Computed values

ordered In0.625Ga0.375Se [No. 156] was studied in MACE-MPA-0+D3(BJ) (machine-learned potential), where its volume equals 28.2 Å³/atom. BaYSb [No. 139] was studied in PET-MAD-S 1.6 (machine-learned potential), where its volume equals 36.0 Å³/atom. Within r2SCAN, Ir2NiCu2Al5 [No. 8] is found to have a volume of 14.2 Å³/atom. sillenite Bi12ZrO20 was studied in HSE06, where its volume equals 16.5 Å³/atom. Within HSE06, UAu2 [Cmmm] (+2% biaxial strain in the (001) plane) is found to have a volume of 21.4 Å³/atom. Experiment gives unstrained UAu2 (P-3m1) a volume of 20.30 Å³/atom (diffraction). YSe [No. 221] was studied in PBEsol (remark: doubtful), where its volume equals 21.4 Å³/atom. As measured, YSe (Fm-3m) has a volume of 23.19 Å³/atom (diffraction). Within HSE06, YNi [No. 194] is found to have a volume of 20.7 Å³/atom. As measured, YNi (Pnma) has a volume of 20.34 Å³/atom (diffraction). InAl5N6 [P3m1] (-1% biaxial strain in the (0001) plane) was studied in PET-MAD-S 1.6 (machine-learned potential), where its volume equals 11.1 Å³/atom. ZrS [P4/nmm] (-3% biaxial strain in the (110) plane) was studied in PBEsol, where its volume equals 16.4 Å³/atom. In experiments on unstrained ZrS (P4/nmm), the volume is 19.88 Å³/atom (diffraction). Within PET-OMAD-S (machine-learned potential), Cd2Ga2Sn3 [P1] is found to have a volume of 23.5 Å³/atom. Ca2Rh [I4/mmm] was studied in r2SCAN, where its volume equals 27.0 Å³/atom. Within PBEsol, CmPt2 [No. 227] (-1% uniaxial strain along [111]) is found to have a volume of 18.4 Å³/atom. Within GFN1-xTB (tight binding), Pb5MgSeTe5 [P3m1] is found to have a volume of 28.3 Å³/atom. ZrPd2Si3 [No. 139] was studied in optPBE-vdW, where its volume equals 16.6 Å³/atom. Sr2AsBr [R-3m] was studied in BEEF-vdW, where its volume equals 34.6 Å³/atom. Sn3Sb2Se3Te3 [No. 12] was studied in PBEsol, where its volume equals 29.0 Å³/atom. KNiGaF6 [No. 149] was studied in r2SCAN, where its volume equals 14.8 Å³/atom. VWMoMn [No. 131] (+1% uniaxial strain along [001]) was studied in r2SCAN, where its volume equals 13.9 Å³/atom. C2H2N6O4 [No. 14] (at 2 GPa) was studied in r2SCAN+rVV10, where its volume equals 9.7 Å³/atom. Experiment gives C2H2N6O4 (P21/c) at ambient pressure a volume of 11.47 Å³/atom (293 K, diffraction). Within r2SCAN, MnP-type PdSi (+1.5% uniaxial strain along [010]) is found to have a volume of 14.9 Å³/atom. Experiment gives unstrained PdSi (Pnma) a volume of 14.65 Å³/atom (diffraction). Within r2SCAN, Fe3Ir3Co8 [Cmmm] (remark: doubtful) is found to have a volume of 12.0 Å³/atom. SrMoS3 [No. 221] (at 3 GPa) was studied in PBEsol, where its volume equals 20.3 Å³/atom. Within LAK, CrRu3 [No. 221] (+2.4% uniaxial strain along [001]) is found to have a volume of 13.7 Å³/atom. Within PBEsol, HfNbCGe [No. 164] (+1.2% biaxial strain in the (11-20) plane) is found to have a volume of 15.0 Å³/atom.